crystal & symmetry & method & result & measured \\
\hline
scheelite-type KO4Re & - & r²SCAN & volume 16.9 Å³/atom & volume = 16.92 Å³/atom (diffraction) \\
AlMn2O8Sc3 & P213 & r²SCAN+U & volume 11.7 Å³/atom & - \\
Au3CuF48P8Sb4 & P1 & HSE06+D3 & ΔH_f -2.31 eV/atom & - \\
C37W35 & Cm & LDA & bulk modulus K 409 GPa & - \\